First-principles data

- Co3Te4 in R-3m, neutral Co interstitial, 28-atom cell: PBEsol+DMFT largest long-lived d-shell local moment in the paramagnetic state 0.607 Bohr magnetons, instantaneous d-shell moment (maximum over sites) 1.494 Bohr magnetons
- ordered SnS1.2Se0.8 in P-3m1, point defect v_S× (site 2 of 3), 45-atom cell: RS-DDH calculated maximum bandgap in the neighbourhood of the Fermi energy 1.292 eV, calculated energy gap between occupied and unoccupied states 1.292 eV [lab value: undoped SnS1.2Se0.8 (alloy, P-3m1): optical gap = 1.71 eV (300 K, piezoreflectance)]
- MoRu2, film, in (0001) orientation,, about 13 Å thick: PBEsol unit cell dimension a 2.727 Å, mean NN distance 2.591 Å, distance between the outermost atomic planes 10.71 Å
- ordered Sn0.2Ge0.2Si0.6 in R-3m: HSE06 calculated maximum bandgap in the neighbourhood of the Fermi energy 0.534 eV, calculated energy gap between occupied and unoccupied states 0.534 eV